Relaxed structures from a DFT study of interstitial Pd in GaP (F-43m)

They can include metastable forms and reference structures, such as a clean host or a free molecule. Learned potentials proposed many of the starting structures, and made any amorphous part.

A periodic cell (Ga27P27Pd, charge +2, atomic moments summing to 1.3 μB), relaxed in r2SCAN with forces of up to 0.30 eV/Å left:
55
Lattice="-8.178 0 8.178 0 8.178 8.178 -8.178 8.178 0" pbc="T T T"
Ga -2.731 2.737 0.023
Ga -0.09 0.086 0.07
Ga -5.459 5.468 0.098
Ga -2.688 0.09 2.666
Ga -0.072 2.704 2.678
Ga -2.741 5.457 2.748
Ga -5.457 2.744 2.751
Ga -8.177 5.461 2.752
Ga -5.461 8.176 2.751
P -4.097 4.093 4.109
P -6.818 6.811 4.104
P -9.544 9.542 4.125
Ga -5.462 0.102 5.47
Ga -8.183 2.743 5.473
Ga -2.743 2.742 5.459
Ga -10.84 5.468 5.475
Ga -5.461 5.456 5.467
Ga -0.096 5.455 5.46
Ga -8.173 8.172 5.463
Ga -2.744 8.177 5.47
Ga -5.464 10.837 5.472
P -6.82 4.09 6.83
P -9.531 6.829 6.846
P -4.098 6.809 6.827
P -6.834 9.521 6.844
P -12.253 9.547 6.853
P -9.556 12.252 6.85
Ga -5.468 2.74 8.186
Ga -8.179 5.455 8.186
Ga -2.745 5.465 8.184
Ga -10.895 8.186 8.208
Ga -5.455 8.174 8.183
Ga -8.18 10.902 8.198
P -9.563 4.105 9.542
P -6.836 6.829 9.546
P -4.118 9.559 9.539
P -12.257 6.83 9.572
P -14.986 9.543 9.562
P -9.543 9.548 9.561
P -12.262 12.254 9.554
P -6.834 12.255 9.57
P -9.554 14.975 9.562
Ga -5.473 5.46 10.835
Ga -8.193 8.186 10.917
Ga -10.908 10.903 10.923
P -12.185 15.033 12.233
P -9.559 6.826 12.273
P -12.265 9.528 12.274
P -6.837 9.549 12.271
P -15.029 12.191 12.262
P -9.54 12.258 12.273
Pd -13.749 13.814 13.549
P -9.568 9.557 14.991
P -12.283 12.267 15.003
P -15.053 15.033 15.112

A periodic cell (Ga27P27Pd, charge +4), relaxed in r2SCAN with forces of up to 0.12 eV/Å left:
55
Lattice="-8.178 0 8.178 0 8.178 8.178 -8.178 8.178 0" pbc="T T T"
Ga -5.423 5.423 0.1
Ga -0.104 2.676 2.622
Ga -5.452 2.729 2.732
Ga -8.166 5.445 2.744
Ga -2.747 5.429 2.743
Ga -5.459 8.15 2.745
P -4.099 4.062 4.095
P -6.815 6.789 4.094
P -9.546 9.506 4.114
Ga -5.436 0.161 5.426
Ga -2.745 2.723 5.432
Ga -5.46 5.438 5.449
Ga -0.186 5.411 5.425
Ga -8.176 2.735 5.46
Ga -10.816 5.43 5.479
Ga -2.753 8.149 5.46
Ga -8.164 8.152 5.453
Ga -5.43 10.796 5.477
P -6.814 4.071 6.811
P -9.521 6.804 6.832
P -4.1 6.779 6.809
P -6.828 9.495 6.829
P -12.231 9.523 6.859
P -9.549 12.204 6.858
Ga -5.476 2.728 8.162
Ga -8.176 5.432 8.165
Ga -2.75 5.451 8.16
Ga -10.883 8.15 8.204
Ga -5.451 8.152 8.157
Ga -0.103 8.255 8.202
Ga -8.155 10.875 8.203
Ga -2.746 10.906 8.159
P -9.577 4.088 9.512
P -6.842 6.812 9.515
P -14.97 9.509 9.54
P -4.126 9.54 9.508
P -12.236 12.21 9.541
P -9.543 14.937 9.536
P -12.249 6.801 9.568
P -9.536 9.517 9.551
P -6.826 12.236 9.563
Ga -5.471 5.435 10.734
Ga -2.695 8.253 10.786
Ga -8.181 8.165 10.907
Ga -10.887 10.877 10.93
P -9.569 6.809 12.243
P -6.84 9.542 12.247
P -12.255 9.492 12.255
P -14.995 12.107 12.281
P -9.525 12.238 12.259
P -12.151 14.974 12.271
Pd -14.019 13.993 13.277
P -9.572 9.538 14.955
P -12.295 12.267 14.964
P -14.998 14.959 15.134

A periodic cell (Ga27P27Pd), relaxed in r2SCAN with forces of up to 0.14 eV/Å left:
55
Lattice="-8.178 0 8.178 0 8.178 8.178 -8.178 8.178 0" pbc="T T T"
Ga -2.648 2.639 0.047
Ga -5.421 5.428 0.024
Ga -0.032 2.649 2.665
Ga -8.166 5.438 2.728
Ga -10.85 8.182 2.679
P -4.078 4.08 4.08
P -6.804 6.805 4.085
P -9.535 9.518 4.092
Ga -5.437 0.04 5.433
Ga -5.443 5.442 5.445
Ga -0.021 5.436 5.426
Ga -10.893 10.9 5.443
Ga -10.876 5.449 5.459
Ga -8.162 8.169 5.452
Ga -5.441 10.874 5.452
P -6.81 4.084 6.811
P -9.531 6.82 6.817
P -4.083 6.807 6.809
P -12.252 9.548 6.817
P -6.812 9.538 6.813
P -9.535 12.257 6.811
Ga -8.173 5.45 8.17
Ga -10.897 8.18 8.175
Ga -5.451 8.172 8.165
Ga -13.621 10.906 8.174
Ga -8.173 10.902 8.172
Ga -10.903 13.618 8.169
P -9.526 4.079 9.537
P -12.25 6.816 9.542
P -6.82 6.822 9.528
P -14.969 9.509 9.52
P -9.538 9.544 9.536
P -4.085 9.514 9.542
P -12.263 12.264 9.542
P -6.81 12.254 9.538
P -9.515 14.962 9.521
Ga -10.895 5.444 10.895
Ga -5.463 5.452 10.872
Ga -13.614 8.168 10.907
Ga -8.178 8.181 10.894
Ga -10.903 10.905 10.9
Ga -5.441 10.898 10.894
P -15.083 12.212 12.179
P -12.23 15.064 12.216
P -9.541 6.818 12.252
P -12.258 9.538 12.261
P -6.819 9.549 12.251
P -9.543 12.264 12.263
Ga -10.905 8.169 13.617
Ga -8.175 10.907 13.62
Pd -13.516 13.427 13.561
P -9.511 9.506 14.973
P -14.981 15 14.986
P -12.165 12.195 15.102
Ga -16.34 16.337 16.346

A periodic cell (Ga27P27Pd, charge +1, atomic moments summing to 0.7 μB), relaxed in r2SCAN with forces of up to 0.11 eV/Å left:
55
Lattice="-8.178 0 8.178 0 8.178 8.178 -8.178 8.178 0" pbc="T T T"
Ga -5.47 5.438 0.045
Ga -2.648 0.091 2.651
Ga -8.165 5.441 2.723
Ga -2.72 5.436 2.721
Ga -5.44 8.152 2.72
P -4.079 4.065 4.082
P -6.8 6.789 4.082
P -9.509 9.537 4.097
Ga -5.434 0.053 5.436
Ga -10.845 5.447 5.414
Ga -5.441 5.432 5.444
Ga -8.163 8.15 5.442
Ga -2.716 8.152 5.443
Ga -5.442 10.819 5.447
Ga -10.898 10.894 5.444
Ga -0.04 5.439 5.471
P -6.803 4.064 6.806
P -9.525 6.792 6.811
P -4.077 6.788 6.804
P -12.247 9.516 6.817
P -6.816 9.498 6.82
P -9.541 12.224 6.825
Ga -8.215 0.081 8.218
Ga -10.882 2.715 8.186
Ga -8.166 5.432 8.167
Ga -5.438 8.149 8.165
Ga -10.89 8.151 8.172
Ga -13.623 10.891 8.168
Ga -8.172 10.871 8.176
Ga -10.897 13.618 8.167
P -9.532 4.073 9.535
P -12.254 6.791 9.536
P -6.808 6.792 9.526
P -9.531 9.506 9.535
P -4.092 9.536 9.514
P -12.241 12.225 9.522
P -6.822 12.225 9.547
P -9.524 14.967 9.528
P -14.971 9.535 9.555
Ga -5.409 5.45 10.842
Ga -8.18 2.72 10.884
Ga -8.169 8.152 10.892
Ga -10.889 10.873 10.892
Ga -5.442 10.893 10.901
P -12.245 9.501 12.249
P -9.521 12.227 12.245
P -12.153 15.03 12.152
P -9.532 6.791 12.256
P -6.814 9.518 12.251
P -14.988 12.213 12.252
Ga -8.167 10.892 13.625
Pd -13.593 13.807 13.606
P -9.55 9.535 14.975
P -12.25 12.211 14.997
P -15.071 15.008 15.074

A periodic cell (Ga27P27Pd, charge +3, atomic moments summing to 0.6 μB), relaxed in r2SCAN with forces of up to 0.12 eV/Å left:
55
Lattice="-8.178 0 8.178 0 8.178 8.178 -8.178 8.178 0" pbc="T T T"
Ga -0.093 0.092 0.03
Ga -5.443 5.429 0.086
Ga -2.696 0.093 2.632
Ga -0.079 2.694 2.647
Ga -5.45 2.728 2.728
Ga -8.172 5.446 2.737
Ga -2.745 5.429 2.735
Ga -5.461 8.154 2.74
P -4.099 4.063 4.096
P -6.817 6.79 4.092
P -9.541 9.516 4.106
Ga -5.449 0.132 5.441
Ga -2.743 2.717 5.437
Ga -5.461 5.437 5.45
Ga -8.169 8.154 5.449
Ga -8.179 2.727 5.456
Ga -10.825 5.429 5.468
Ga -0.158 5.443 5.474
Ga -2.751 8.148 5.454
Ga -5.443 10.807 5.465
P -6.814 4.062 6.811
P -9.523 6.8 6.828
P -4.097 6.779 6.812
P -12.241 9.512 6.847
P -6.829 9.497 6.827
P -9.556 12.197 6.851
Ga -5.469 2.719 8.165
Ga -8.174 5.432 8.164
Ga -2.741 5.447 8.167
Ga -10.887 8.146 8.2
Ga -5.456 8.149 8.157
Ga -8.161 10.871 8.202
P -9.569 4.084 9.515
P -6.835 6.804 9.52
P -14.981 9.517 9.543
P -4.124 9.54 9.505
P -12.238 12.201 9.533
P -9.548 14.951 9.537
P -12.259 6.799 9.564
P -9.536 9.509 9.551
P -6.828 12.234 9.563
Ga -5.431 5.453 10.753
Ga -8.179 8.157 10.91
Ga -10.887 10.872 10.926
P -12.14 14.971 12.237
P -9.567 6.799 12.251
P -12.259 9.495 12.256
P -6.832 9.534 12.25
P -15.005 12.12 12.266
P -9.524 12.235 12.258
Pd -13.993 13.974 13.281
P -9.579 9.54 14.96
P -12.301 12.265 14.963
P -15.032 14.966 15.128
Ga -10.928 10.916 16.336

A periodic cell (Ga27P27Pd, charge +2), relaxed in r2SCAN with forces of up to 0.15 eV/Å left:
55
Lattice="-8.178 0 8.178 0 8.178 8.178 -8.178 8.178 0" pbc="T T T"
Ga -2.718 2.736 0.03
Ga -8.176 8.19 0.024
Ga -5.429 2.729 2.744
Ga -8.173 5.481 2.742
Ga -10.894 8.189 2.747
Ga -8.178 10.91 2.741
Ga -2.718 5.406 2.751
Ga -5.511 8.192 2.763
P -4.091 4.077 4.118
P -6.827 6.803 4.124
P -9.532 9.546 4.104
Ga -8.173 2.722 5.465
Ga -5.458 5.447 5.463
Ga -10.897 5.475 5.467
Ga -13.612 8.188 5.465
Ga -8.179 8.196 5.465
Ga -10.895 10.906 5.461
Ga -8.134 13.65 5.516
Ga -2.781 8.231 5.589
P -6.812 4.076 6.827
P -9.519 6.799 6.814
P -12.263 9.548 6.821
P -6.808 9.542 6.839
P -9.549 12.289 6.814
P -4.106 6.781 6.853
Ga -10.875 8.194 8.128
Ga -8.176 5.446 8.182
Ga -13.603 5.518 8.222
Ga -5.438 8.207 8.205
Ga -13.632 10.901 8.185
Ga -8.107 11.055 8.156
Ga -10.885 13.651 8.206
P -9.435 9.546 9.418
P -6.786 6.779 9.534
P -12.274 12.265 9.542
P -9.526 4.084 9.553
P -12.223 6.85 9.592
P -14.996 9.547 9.553
P -4.073 9.541 9.563
P -6.77 12.304 9.586
P -9.535 14.999 9.563
Ga -8.053 8.22 10.87
Ga -10.9 11.043 10.932
Ga -13.613 13.648 10.933
Pd -10.611 8.552 11.206
P -9.519 6.749 12.298
P -6.787 9.55 12.291
P -15.007 12.292 12.271
P -9.517 12.277 12.296
P -12.253 14.993 12.283
P -12.404 9.553 12.381
Ga -13.676 11.057 13.723
P -9.528 9.553 15.029
P -14.97 15.015 15.026
P -12.239 12.309 15.052

A periodic cell (Ga27P27Pd, charge +2, atomic moments summing to 1.3 μB), relaxed in r2SCAN with forces of up to 0.15 eV/Å left:
55
Lattice="-8.178 0 8.178 0 8.178 8.178 -8.178 8.178 0" pbc="T T T"
Ga -2.716 2.728 0.031
Ga -8.181 8.192 0.023
Ga -5.429 2.729 2.745
Ga -2.716 5.397 2.748
Ga -8.176 5.48 2.745
Ga -10.893 8.192 2.745
Ga -5.525 8.209 2.74
Ga -8.181 10.912 2.746
P -4.09 4.083 4.118
P -6.822 6.821 4.119
P -9.535 9.55 4.106
Ga -8.172 2.733 5.462
Ga -10.9 5.479 5.466
Ga -5.458 5.455 5.456
Ga -13.618 8.187 5.461
Ga -8.179 8.201 5.463
Ga -10.893 10.912 5.46
Ga -2.723 8.187 5.582
Ga -5.483 11.014 5.565
Ga -8.092 13.612 5.554
P -6.821 4.098 6.822
P -9.525 6.82 6.819
P -4.106 6.797 6.841
P -6.801 9.539 6.842
P -12.277 9.563 6.811
P -9.544 12.275 6.839
Ga -10.901 8.208 8.116
Ga -5.465 2.735 8.173
Ga -13.604 5.496 8.218
Ga -8.184 5.457 8.181
Ga -5.431 8.202 8.207
Ga -8.081 11.011 8.162
Ga -10.886 13.654 8.207
P -9.493 9.582 9.442
P -9.524 4.084 9.549
P -6.797 6.799 9.533
P -15.007 9.565 9.541
P -12.29 12.283 9.529
P -12.227 6.861 9.596
P -4.075 9.546 9.564
P -6.774 12.303 9.592
P -9.532 15.005 9.562
Ga -8.061 8.181 10.921
Ga -10.905 11.038 10.918
Ga -13.613 13.653 10.933
Pd -10.627 8.487 11.194
P -9.5 6.71 12.315
P -12.379 9.587 12.328
P -6.794 9.556 12.292
P -14.984 12.276 12.274
P -9.523 12.288 12.298
P -12.255 15.006 12.284
P -9.524 9.56 15.02
P -12.231 12.304 15.05
P -14.961 15.021 15.041

A periodic cell (Ga27P27Pd, charge +1, atomic moments summing to 0.7 μB), relaxed in r2SCAN with forces of up to 0.13 eV/Å left:
55
Lattice="-8.178 0 8.178 0 8.178 8.178 -8.178 8.178 0" pbc="T T T"
Ga -0.09 0.123 0.042
Ga -5.499 5.478 0.061
Ga -2.707 0.122 2.662
Ga -0.07 2.73 2.677
Ga -5.481 2.751 2.74
Ga -8.202 5.476 2.734
Ga -2.755 5.468 2.739
Ga -5.477 8.185 2.736
P -4.111 4.095 4.098
P -6.835 6.821 4.097
P -9.553 9.564 4.102
Ga -10.882 5.48 5.434
Ga -5.49 10.859 5.449
Ga -5.47 0.097 5.464
Ga -2.75 2.746 5.456
Ga -8.204 2.751 5.455
Ga -5.474 5.462 5.456
Ga -0.103 5.484 5.49
Ga -8.197 8.185 5.452
Ga -2.759 8.189 5.457
P -6.836 4.095 6.817
P -9.552 6.826 6.824
P -4.112 6.819 6.817
P -6.85 9.533 6.832
P -12.275 9.554 6.838
P -9.573 12.254 6.843
Ga -5.478 2.747 8.18
Ga -8.197 5.463 8.176
Ga -2.754 5.475 8.183
Ga -10.919 8.18 8.186
Ga -5.473 8.185 8.173
Ga -8.198 10.903 8.196
P -9.584 4.113 9.531
P -6.843 6.83 9.532
P -4.136 9.58 9.52
P -12.274 12.255 9.542
P -9.567 15.006 9.541
P -12.282 6.829 9.558
P -9.561 9.536 9.551
P -15.006 9.561 9.556
P -6.854 12.267 9.563
Ga -5.442 5.494 10.833
Ga -8.196 8.184 10.912
Ga -10.917 10.905 10.912
P -15.058 12.189 12.238
P -12.181 15.056 12.2
P -9.574 6.833 12.27
P -12.283 9.538 12.262
P -6.846 9.553 12.271
P -9.554 12.269 12.26
Pd -13.864 13.874 13.427
P -9.6 9.584 14.981
P -12.318 12.296 14.977
P -15.088 15.051 15.115
Ga -10.951 10.953 16.349

A periodic cell (Ga27P27Pd), relaxed in r2SCAN with forces of up to 0.16 eV/Å left:
55
Lattice="-8.178 0 8.178 0 8.178 8.178 -8.178 8.178 0" pbc="T T T"
Ga -0.044 0.039 0.042
Ga -2.691 2.688 0.04
Ga -5.457 5.455 0.026
Ga -2.696 0.036 2.694
Ga -5.457 2.729 2.73
Ga -0.044 2.685 2.688
Ga -8.177 5.447 2.733
Ga -2.729 5.458 2.734
Ga -5.449 8.174 2.735
P -4.088 4.086 4.093
P -6.814 6.809 4.095
P -9.542 9.536 4.105
Ga -2.733 8.174 5.449
Ga -5.454 0.03 5.458
Ga -8.178 2.729 5.45
Ga -5.452 5.448 5.456
Ga -10.886 5.454 5.451
Ga -0.017 5.453 5.458
Ga -8.174 8.175 5.459
Ga -10.904 10.908 5.459
Ga -5.454 10.891 5.452
P -6.816 4.085 6.819
P -9.539 6.817 6.822
P -4.09 6.81 6.818
P -12.259 9.543 6.825
P -6.818 9.541 6.82
P -9.536 12.261 6.823
Ga -8.177 5.455 8.177
Ga -10.902 8.178 8.182
Ga -5.458 8.175 8.174
Ga -13.628 10.905 8.18
Ga -8.18 10.899 8.182
Ga -10.906 13.625 8.177
P -9.544 4.097 9.544
P -12.262 6.819 9.548
P -6.819 6.817 9.54
P -14.982 9.536 9.546
P -9.54 9.535 9.543
P -4.103 9.538 9.542
P -12.259 12.257 9.543
P -6.821 12.26 9.544
P -9.544 14.976 9.547
Ga -5.45 5.449 10.881
Ga -8.179 8.177 10.904
Ga -10.901 10.898 10.903
P -15.052 12.218 12.203
P -12.225 15.053 12.22
P -9.541 6.818 12.268
P -12.264 9.541 12.266
P -6.822 9.542 12.264
P -9.544 12.26 12.265
Pd -13.646 13.618 13.641
P -9.545 9.539 14.983
P -12.212 12.222 15.053
P -15.045 15.064 15.051

A periodic cell (Ga27P27Pd), relaxed in r2SCAN:
55
Lattice="-8.178 0 8.178 0 8.178 8.178 -8.178 8.178 0" pbc="T T T"
Ga -2.707 2.696 0.029
Ga -5.44 5.417 0.041
Ga -10.879 8.193 2.739
Ga -5.438 2.701 2.753
Ga -8.115 5.441 2.773
Ga -2.712 5.421 2.759
Ga -5.437 8.15 2.76
Ga -8.16 10.872 2.75
P -4.078 4.059 4.122
P -6.79 6.8 4.138
P -9.519 9.521 4.126
Ga -8.108 2.631 5.518
Ga -10.865 5.405 5.528
Ga -5.44 5.422 5.486
Ga -13.591 8.131 5.46
Ga -2.714 8.15 5.484
Ga -8.167 8.156 5.489
Ga -10.887 10.879 5.48
Ga -5.446 10.876 5.493
Ga -8.166 13.598 5.482
P -6.801 4.049 6.842
P -4.091 6.8 6.836
P -12.241 9.49 6.828
P -9.527 12.236 6.845
P -9.518 6.794 6.862
P -6.815 9.521 6.857
Ga -8.162 5.417 8.208
Ga -2.723 5.435 8.155
Ga -10.889 8.145 8.218
Ga -16.29 8.167 8.154
Ga -5.449 8.156 8.207
Ga -13.653 10.815 8.151
Ga -8.179 10.882 8.225
P -12.365 12.191 9.496
P -9.486 15.073 9.516
P -9.525 4.056 9.572
P -12.255 6.782 9.578
P -6.815 6.794 9.565
P -14.977 9.499 9.568
P -9.533 9.503 9.581
P -4.086 9.523 9.56
P -6.804 12.239 9.579
Pd -10.648 13.33 10.717
Ga -8.169 8.147 10.936
Ga -10.905 10.824 10.949
Ga -13.657 13.582 10.912
P -9.529 6.783 12.302
P -12.266 9.504 12.314
P -6.779 9.489 12.29
P -14.987 12.227 12.305
P -12.238 14.948 12.286
P -9.454 12.183 12.418
P -9.524 9.5 15.026
P -12.26 12.232 15.036
P -14.953 14.948 15.002

A periodic cell (Ga27P27Pd, charge +4), relaxed in r2SCAN with forces of up to 0.16 eV/Å left:
55
Lattice="-8.178 0 8.178 0 8.178 8.178 -8.178 8.178 0" pbc="T T T"
Ga -2.719 2.72 0.034
Ga -8.183 8.191 0.027
Ga -5.425 2.723 2.745
Ga -0.012 2.731 2.741
Ga -2.726 5.367 2.73
Ga -8.177 5.489 2.743
Ga -10.89 8.197 2.748
Ga -5.553 8.2 2.732
P -4.097 4.073 4.119
P -6.828 6.816 4.13
P -9.539 9.552 4.107
Ga -8.164 2.741 5.471
Ga -10.899 5.485 5.458
Ga -5.457 5.458 5.454
Ga -13.614 8.187 5.457
Ga -8.189 8.21 5.456
Ga -10.898 10.911 5.455
Ga -2.73 8.209 5.616
Ga -5.499 11.044 5.576
Ga -8.089 13.623 5.563
P -6.813 4.097 6.826
P -9.52 6.811 6.815
P -4.109 6.792 6.841
P -6.803 9.53 6.84
P -12.281 9.559 6.813
P -9.561 12.274 6.836
Ga -10.908 8.198 8.089
Ga -5.464 2.737 8.174
Ga -13.608 5.492 8.209
Ga -8.183 5.458 8.179
Ga -5.427 8.213 8.212
Ga -8.071 11.037 8.153
Ga -10.881 13.667 8.218
P -9.493 9.543 9.437
P -9.521 4.071 9.538
P -6.795 6.791 9.526
P -15.008 9.563 9.54
P -12.291 12.279 9.527
P -12.217 6.859 9.61
P -4.073 9.539 9.569
P -6.771 12.299 9.606
P -9.532 15.006 9.569
Ga -8.025 8.191 10.924
Ga -10.902 11.073 10.935
Ga -13.603 13.663 10.939
Pd -10.617 8.508 11.198
P -9.53 6.702 12.273
P -12.381 9.557 12.318
P -6.791 9.557 12.304
P -14.994 12.278 12.256
P -9.51 12.287 12.309
P -12.251 15.005 12.285
P -9.512 9.561 15.024
P -12.218 12.299 15.05
P -14.957 15.022 15.045

A periodic cell (Ga27P27Pd, charge +3, atomic moments summing to 0.6 μB), relaxed in r2SCAN with forces of up to 0.28 eV/Å left:
55
Lattice="-8.178 0 8.178 0 8.178 8.178 -8.178 8.178 0" pbc="T T T"
Ga -2.734 2.75 0.025
Ga -5.448 5.466 0.032
Ga -8.153 8.184 0.038
Ga -5.46 2.748 2.749
Ga -2.737 5.471 2.749
Ga -8.165 5.457 2.752
Ga -10.872 8.183 2.786
Ga -5.442 8.173 2.75
Ga -8.151 10.906 2.78
P -4.055 4.052 4.121
P -6.823 6.825 4.111
P -9.522 9.546 4.135
Ga -5.424 5.48 5.362
Ga -10.913 5.465 5.497
Ga -13.624 8.185 5.506
Ga -8.169 8.19 5.488
Ga -10.875 10.905 5.51
Ga -5.444 10.938 5.498
Ga -8.159 13.656 5.504
P -6.816 3.983 6.846
P -9.551 6.832 6.835
P -3.959 6.836 6.818
P -12.248 9.529 6.844
P -6.826 9.56 6.839
P -9.51 12.264 6.843
Pd -5.723 5.762 7.954
Ga -8.303 5.482 8.231
Ga -10.918 8.177 8.216
Ga -5.447 8.327 8.212
Ga -13.618 10.834 8.226
Ga -8.168 10.935 8.225
Ga -10.81 13.65 8.221
P -9.576 9.572 9.549
P -12.297 12.301 9.541
P -9.541 4.059 9.606
P -12.265 6.808 9.574
P -14.992 9.522 9.597
P -4.054 9.54 9.609
P -6.802 12.273 9.574
P -9.511 15.008 9.593
P -6.852 6.835 9.71
Ga -10.926 10.95 10.925
Ga -8.271 8.306 10.984
Ga -13.621 13.647 11.031
P -9.54 6.796 12.298
P -6.791 9.545 12.31
P -12.293 9.569 12.275
P -14.998 12.263 12.327
P -9.562 12.289 12.283
P -12.247 15.012 12.323
Ga -10.852 8.301 13.573
Ga -8.244 10.901 13.592
P -12.263 12.273 15.035
P -14.981 14.998 15.034
P -9.528 9.547 15.053

A periodic cell (Ga27P27Pd, charge +3, atomic moments summing to 0.6 μB), relaxed in r2SCAN with forces of up to 0.19 eV/Å left:
55
Lattice="-8.178 0 8.178 0 8.178 8.178 -8.178 8.178 0" pbc="T T T"
Ga -5.427 2.745 2.747
Ga -0.017 2.701 2.707
Ga -8.167 5.442 2.747
Ga -5.466 8.156 2.708
Ga -10.897 8.165 2.751
P -4.064 4.093 4.11
P -6.825 6.815 4.086
P -9.529 9.514 4.088
Ga -5.504 5.449 5.435
Ga -10.92 10.839 5.434
Ga -8.158 2.753 5.455
Ga -10.892 5.45 5.462
Ga -13.597 8.161 5.454
Ga -8.181 8.173 5.459
Pd -2.231 5.932 5.906
P -6.812 4.083 6.829
P -9.532 6.805 6.816
P -12.267 9.511 6.829
P -6.809 9.535 6.804
P -9.532 12.141 6.822
P -4.2 6.803 6.856
Ga -10.89 2.747 8.189
Ga -5.469 2.704 8.158
Ga -13.596 5.438 8.188
Ga -8.174 5.463 8.17
Ga -10.89 8.168 8.171
Ga -8.177 16.334 8.175
Ga -5.473 8.287 8.27
Ga -8.103 10.892 8.251
Ga -10.944 13.648 8.36
P -9.514 4.077 9.531
P -12.263 6.813 9.531
P -14.997 9.516 9.534
P -9.547 9.533 9.544
P -6.801 6.795 9.553
P -4.044 9.556 9.58
P -12.297 12.204 9.564
P -6.782 12.27 9.569
P -9.515 14.989 9.582
Ga -10.911 5.438 10.836
Ga -8.091 8.282 10.888
Ga -10.874 10.913 10.926
Ga -13.615 13.641 10.917
P -9.498 6.795 12.132
P -12.288 9.529 12.234
P -14.963 12.199 12.233
P -6.77 9.552 12.309
P -9.53 12.261 12.282
P -12.255 14.968 12.275
Ga -16.154 13.623 13.611
Ga -10.907 8.367 13.655
Ga -13.599 10.905 13.655
P -9.5 9.565 15.023
P -12.247 12.253 15
P -14.942 14.986 15.025

A periodic cell (Ga27P27Pd, charge +2), relaxed in r2SCAN with forces of up to 0.30 eV/Å left:
55
Lattice="-8.178 0 8.178 0 8.178 8.178 -8.178 8.178 0" pbc="T T T"
Ga -2.737 5.436 2.709
Ga -5.457 8.147 2.706
Ga -8.194 10.857 2.713
Ga -5.515 2.836 2.789
Ga -8.153 5.433 2.754
Ga -10.962 8.173 2.811
P -4.073 4.082 4.115
P -6.809 6.792 4.093
P -9.549 9.504 4.093
Ga -8.126 2.831 5.396
Ga -8.194 8.147 5.448
Ga -5.469 10.857 5.428
Ga -8.19 13.583 5.424
Ga -5.442 5.468 5.459
Ga -10.914 10.867 5.456
P -6.79 4.083 6.827
P -9.553 6.775 6.809
P -4.069 6.795 6.838
P -12.271 9.497 6.809
P -6.832 9.503 6.797
P -9.535 12.213 6.793
Ga -16.278 8.177 8.121
Ga -10.92 2.8 8.171
Ga -8.194 5.434 8.165
Ga -10.911 8.148 8.168
Ga -5.524 8.159 8.195
Ga -13.63 10.867 8.162
Ga -8.19 10.866 8.166
Ga -10.908 13.53 8.17
Ga -5.455 13.613 8.174
Pd -2.558 8.437 8.366
P -9.543 4.047 9.539
P -12.272 6.777 9.527
P -6.84 6.755 9.544
P -14.991 9.507 9.532
P -9.547 9.502 9.526
P -12.286 12.21 9.538
P -6.843 12.251 9.517
P -9.536 14.887 9.538
P -4.233 9.522 9.636
Ga -8.189 8.157 10.884
Ga -10.908 10.868 10.881
Ga -13.652 13.579 10.887
P -9.533 6.759 12.233
P -12.278 9.504 12.238
P -15.007 12.209 12.249
P -9.566 12.25 12.239
P -6.824 9.5 12.263
P -12.303 14.92 12.274
Ga -10.893 8.153 13.543
Ga -10.91 13.609 13.631
Ga -13.635 16.341 13.628
P -9.462 9.512 14.848
P -12.295 12.22 14.969
P -14.991 14.923 14.959

A periodic cell (Ga27P27Pd, charge +1, atomic moments summing to 0.7 μB), relaxed in r2SCAN:
55
Lattice="-8.178 0 8.178 0 8.178 8.178 -8.178 8.178 0" pbc="T T T"
Ga -2.699 2.705 0.022
Ga -8.159 8.167 0.013
Ga -5.415 2.709 2.737
Ga -2.688 5.388 2.74
Ga -8.157 5.456 2.734
Ga -10.88 8.161 2.737
Ga -5.48 8.184 2.747
Ga -8.158 10.888 2.74
P -4.068 4.063 4.105
P -6.804 6.797 4.106
P -9.519 9.524 4.097
Ga -8.157 2.707 5.45
Ga -5.44 5.431 5.448
Ga -10.883 5.452 5.452
Ga -13.605 8.165 5.455
Ga -8.157 8.178 5.459
Ga -10.876 10.889 5.457
Ga -5.466 10.999 5.534
Ga -8.104 13.606 5.516
Ga -2.747 8.197 5.55
P -6.795 4.063 6.812
P -9.506 6.788 6.804
P -4.083 6.772 6.831
P -12.25 9.529 6.806
P -6.786 9.526 6.832
P -9.522 12.262 6.818
Ga -10.858 8.18 8.125
Ga -8.159 5.427 8.168
Ga -13.578 5.477 8.207
Ga -5.424 8.171 8.191
Ga -13.615 10.884 8.171
Ga -8.085 10.999 8.154
Ga -10.878 13.622 8.19
P -9.445 9.563 9.424
P -9.504 4.06 9.54
P -6.78 6.77 9.528
P -14.982 9.535 9.539
P -12.26 12.251 9.531
P -9.52 14.976 9.549
P -12.211 6.827 9.573
P -4.062 9.518 9.553
P -6.755 12.284 9.573
Ga -8.068 8.182 10.875
Ga -10.883 10.984 10.906
Ga -13.605 13.618 10.916
Pd -10.616 8.447 11.175
P -9.478 6.707 12.312
P -6.778 9.53 12.276
P -12.366 9.57 12.344
P -14.977 12.262 12.272
P -9.51 12.259 12.279
P -12.247 14.975 12.271
P -9.51 9.533 15.012
P -12.216 12.279 15.035
P -14.949 14.988 15.024
